Calculated properties

When the (010) surface of CuAlSSe in No. 9 (3.8 Å thick film) is calculated with DFT (r2SCAN), the calculated minimum direct energy gap is 3.048 eV.
We ran HSE12 on the (100) surface of CuIrS2 in No. 11 (11.8 Å thick film) and found that its calculated minimum direct energy gap is 2.254 eV.
We ran hybrid DFT (HSE06) on the (010) surface of Al2O3 in P21/c (6.0 Å film) and found that its calculated minimum direct energy gap is 5.540 eV. Experimentally, bulk Al2O3 (R-3c) has a band gap of 8.8 eV.
When the (11-20) surface of KBiSTe in No. 160 (8.6 Å thick film) is calculated with SG4, the calculated minimum direct energy gap is 1.752 eV.
We ran hybrid DFT (HSE06) on the (11-20) surface of Na3LaCl6 in No. 148 (14.0 Å thick film) and found that its calculated minimum direct energy gap is 5.777 eV.
We ran DFT (LDA) on a film with its surfaces parallel to the (11-20) planes of MgCu2Se2 (thickness: approx. 8 Å, indexing: ordered cell, substitution: S for outermost Se) and found that its calculated minimum direct energy gap is 0.728 eV.
We ran r2SCAN+D3(BJ) on a sheet of InBiS in C2/m (2 layers) and found that its calculated minimum direct energy gap is 1.173 eV.
We ran hybrid DFT (HSE06) on the (100) surface of NaLiTe in No. 129 (13.4 Å thick film) and found that its calculated minimum direct energy gap is 2.779 eV.